Simulation summary

HSEsol run on (010)-oriented CdZnO2 surface (space group No. 36), film 12.6 angstroms in thickness finished: calculated E_g^dir = 1.236 eV
MN15 run on Sr3GeSe4 (space group No. 31) finished: calculated largest energy gap near the Fermi level = 3.994 eV, calculated highest occupied to lowest unoccupied eigenvalue gap = 3.994 eV
HSE06 run on MgIrCuAl (space group F-43m), neutral Ir-on-Cu antisite, 32-atom cell finished: density of states within about 0.4 eV of the Fermi energy = 0.303 states/eV per atom
optB86b-vdW run on Ca2PtO4 (space group Pbam), (100) surface, 14.3 Å film (remark: doubtful: it includes the strain energy of another functional's geometry) finished: surface energy per unit area = 2.1 J/m2
HSE06 run on (010)-oriented KRuPb2O6 surface (space group No. 14), film 9.4 angstroms in thickness (remark: doubtful) finished: spin polarisation near the Fermi level = 68.70 %
CAM-B3LYP run on Ga7P6Sb (space group No. 160), neutral antimony-on-gallium antisite defect (site 4 of 7), 42 atoms per supercell (remark: doubtful) finished: calculated largest energy gap near the Fermi level = 2.358 eV
MACE-MPA-0 (machine-learned potential) run on MgPd4In3 (space group I4/mmm), neutral Mg vacancy, 32-atom cell, from the pure elements finished: ΔE_f = 2.0 eV
optB88-vdW run on HfNb2N (space group P4/nmm), (100) surface, 9.7 Å film (remark: doubtful: it includes the strain energy of another functional's geometry) finished: surface energy per unit area = 2.5 J/m2
PET-OMAD-S (machine-learned potential) run on Sr2Ag (space group C2/m), K substituting for Sr (3-fold site), 1 in 24 finished: energy of substitution = 0.5 eV
HSE06 run on MnFeB2 (space group No. 38) finished: magnetic moment = 1.2 Bohr magnetons per atom; vs experimental value: MnFeB2 (alloy, Pnma): saturation moment per atom = 0.6816 μB (magnetometry)
HSE06 run on IrCo, (010) slab, t_film ≈ 8 Å, surface ∥ parent {0001}_hex, Ru replacing the outermost Co (remark: doubtful) finished: magnetic moment = 0.6 Bohr magnetons per atom
optB88-vdW run on (110)-oriented TiPt2Cu surface (space group No. 123), film 4.6 angstroms in thickness finished: calculated energy band gap = 0.0 eV
HSE06+D3(BJ) run on W3MoS5Te3 (space group Cm), neutral Mo-on-Te antisite (site 3 of 3), 24-atom cell (remark: doubtful) finished: calculated largest energy gap near the Fermi level = 0.592 eV
r2SCAN+SOC run on (001)-oriented HfPd8Al2 surface (space group No. 71), film 12.2 angstroms in thickness finished: density of states within about 0.2 eV of the Fermi energy = 0.309 states/eV per atom
HISS+SOC run on (010)-oriented PdAu4Al surface (space group No. 38), film 4.0 angstroms in thickness finished: calculated energy band gap = 0.0 eV
HSE06 run on CaB2H8 (space group No. 84) finished: cell parameter a = 6.868 Å, lattice parameter c = 4.359 Å; vs experimental value: a = 6.947, c = 4.366 Å (β)